DFT results

When InP (+2.4% axial strain in the [110] direction) is calculated with TPSS, the mean electron effective mass is 0.04 m_e. When unstrained InP (cubic, F-43m) is measured, the electron mass is 0.08 m_e.

When BeZnSeTe [P3m1] (-1.5% equibiaxial strain in (0001)) is calculated with PET-OMat-S+D3(BJ) (machine-learned potential), the energy relative to the unstrained cell is 4.597 meV/atom and the mean in-plane stress, positive in tension is -2.235 GPa.

When half-Heusler ScAuSn [F-43m] is calculated with DFT-PBEsol, the lattice constant a is 6.419 Å, the density is 9.055 g/cm³ and the mean distance to the nearest neighbour is 2.780 Å. In the lab, ScAuSn (F-43m) shows a = 6.422 Å (MgAgAs type, X-ray powder diffraction).

We ran DFT-PBEsol on hexagonal La2O3 (-1% axial strain in the [11-20] direction) and found that its energy relative to the unstrained cell is 0.495 meV/atom and its uniaxial stress, positive in tension is -0.956 GPa.

When KYO2 [R-3m] is calculated with DFT (LDA), the hole mass (harmonic mean over directions) is 1.008 m_e.

When NaLi2Sb [Fm-3m] (under an applied pressure of 5 GPa) is calculated with r2SCAN0, the calculated band gap is 2.38 eV.

We ran DFT-PBEsol on LiF (under an applied pressure of 10 GPa) (remark: without LO-TO splitting) and found that its highest zone-center phonon frequency is 407 cm-1. Experimentally, LiF (Fm-3m) at ambient pressure has a highest zone-centre phonon of 305.2 cm⁻¹.

We ran optB88-vdW on fluorite CdF2 [Fm-3m] and found that its Poisson's ratio (Hill average) is 0.380, its longitudinal speed of sound in a polycrystal is 4.636 km/s, its transverse speed of sound in a polycrystal is 2.042 km/s and its elastic Debye temperature is 287.7 K. As measured, it has a Poisson's ratio of 0.358 (fluorite, 295 K, Hill average of single-crystal constants, ultrasonic pulse), a longitudinal speed of sound of 4.838 km/s (fluorite, 295 K, Hill average of single-crystal constants, ultrasonic pulse), a transverse speed of sound of 2.26 km/s (fluorite, 295 K, Hill average of single-crystal constants, ultrasonic pulse) and a Debye temperature of 337 K (fluorite, from elastic constants).

We ran DFT (LDA) on LiPtAl2 [Fm-3m] (remark: without LO-TO splitting) and found that its highest zone-center phonon frequency is 432 cm-1.

When NbZrN2 [P-6m2] is calculated with DFT-r2SCAN, the volume is 11.3 Å³/atom.

We ran DFT-PBE on Mg2STe [P-4m2] and found that its calculated band gap is 1.73 eV.

When HfZr3Al2C2 [P3m1] is calculated with DFT-r2SCAN, the density of states within about 0.2 eV of the Fermi level is 0.305 states/eV per atom, the shear modulus (Hill average) is 102.9 GPa, the Young's modulus (Hill average) is 245.8 GPa, the elastic constant C11 is 282.6 GPa, the elastic constant C12 is 64.74 GPa and the elastic constant C13 is 66.32 GPa.

When PdNiSn2 [P-3m1] is calculated with DFT-r2SCAN, the density of states within about 0.2 eV of the Fermi level is 0.472 states/eV per atom, the mean Fermi velocity is 7.752 10⁵ m/s, the shear modulus (Hill average) is 43.20 GPa, the Young's modulus (Hill average) is 115.8 GPa, the elastic constant C11 is 158.2 GPa and the elastic constant C12 is 107.6 GPa.

When cubic perovskite RbZnF3 [Pm-3m] is calculated with DFT-PBEsol, the volume is 13.8 Å³/atom. When RbZnF3 (P63/mmc) is measured, the volume is 14.50 Å³/atom (diffraction).

We ran SevenNet-l3i5 (machine-learned potential) on ScCdGe [P63mc] (remark: without LO-TO splitting) and found that its highest zone-center phonon frequency is 188 cm-1.

We ran B3LYP on gamma-CuBr [F-43m] (at 2 GPa) and found that its calculated smallest direct gap is 1.941 eV. As measured, CuBr (zinc blende, F-43m) at ambient pressure has a band gap of 3.05 eV (298 K).

We ran DFT-PBEsol on CaCu2Sb2 [P-3m1] and found that its density of states within about 0.2 eV of the Fermi level is 0.357 states/eV per atom, its Drude plasma energy (mean over directions) is 4.243 eV, its Drude plasma energy (in the basal plane) is 4.205 eV, its Drude plasma energy (along c) is 4.318 eV, its resistivity times mean free path, ρλ (mean over directions) is 18.54 10⁻¹⁶ Ω m² and its resistivity times mean free path, ρλ (in the basal plane) is 18.18 10⁻¹⁶ Ω m².

We ran DFT (LDA) on B2 MgLa [Pm-3m] and found that its density of states within about 0.2 eV of the Fermi level is 0.944 states/eV per atom, its mean Fermi velocity is 3.988 10⁵ m/s, its Drude plasma energy (mean over directions) is 4.067 eV and its resistivity times mean free path, ρλ (mean over directions) is 13.44 10⁻¹⁶ Ω m².

When AlB2-type TiB2 [P6/mmm] (+1.2% axial strain in the [1-100] direction) is calculated with DFT-PBEsol, the volume is 8.4 Å³/atom. Experiment gives unstrained TiB2 (P6/mmm) a volume of 8.59 Å³/atom (diffraction).

We ran DFT-PBEsol on Cd2SnSSe2 [I4mm] (on the lattice of Pb2SnSSe2) and found that its density of states within about 0.2 eV of the Fermi level is 0.183 states/eV per atom.

When BeCdSSe [P3m1] (-1.2% biaxial strain in the (0001) plane) is calculated with DFT-PBEsol, the lowest optical phonon at the zone centre (negative if imaginary) is 71.71 cm⁻¹, the mean lattice thermal conductivity at 300 K is 4.491 W/(m K), the lattice thermal conductivity across the c axis at 300 K is 4.831 W/(m K) and the mean lattice thermal conductivity at 300 K with a single isotope of each element is 4.546 W/(m K).

We ran DFT-PBE on ZnSe (-2% axial strain in the [001] direction) and found that its volume is 23.7 Å³/atom. Experimentally, unstrained ZnSe (F-43m) has a volume of 22.55 Å³/atom (diffraction).

When AsAlNSb [R3m] is calculated with DFT-PBEsol, the lowest optical phonon at the zone centre (negative if imaginary) is -94.69 cm⁻¹.

We ran GFN1-xTB (tight binding) on SiSn [P63mc] (+2.25% biaxial strain in the (0001) plane) and found that its volume is 28.3 Å³/atom.

We ran PET-OMAD-S (machine-learned potential) on body-centered cubic Li (biaxially strained by +1.6% in the (001) plane, cell otherwise fixed) and found that its energy relative to the unstrained cell is 0.832 meV/atom and its mean in-plane stress, positive in tension is 0.403 GPa.

When rock salt BaS [Fm-3m] is calculated with DFT-PBEsol, the volume is 31.7 Å³/atom. When BaS (Fm-3m) is measured, the volume is 32.58 Å³/atom (diffraction).

We ran DFT-PBEsol on La4BiSb3 [Pm-3m] and found that its transverse speed of sound in a polycrystal is 2.095 km/s and its elastic Debye temperature is 214.4 K.

We ran rev-vdW-DF2 on rock salt SrS [Fm-3m] and found that its hole mass (harmonic mean over directions) is 0.518 m_e.

We ran rev-vdW-DF2 on cubic antiperovskite Sr3NSb (under an applied pressure of 2 GPa) and found that its volume is 27.1 Å³/atom.

When AlBP2 [P-4m2] is calculated with PET-OMAD-S (machine-learned potential), the bulk modulus is 111 GPa.

When hexagonal MgB2 is calculated with PET-OMat-S (machine-learned potential) (remark: without LO-TO splitting), the highest zone-center phonon frequency is 686 cm-1.

When anti-CdI2-type Ag2F (+1% axial strain in the [1-100] direction) is calculated with DFT-PBE, the density of states within about 0.2 eV of the Fermi level is 0.121 states/eV per atom.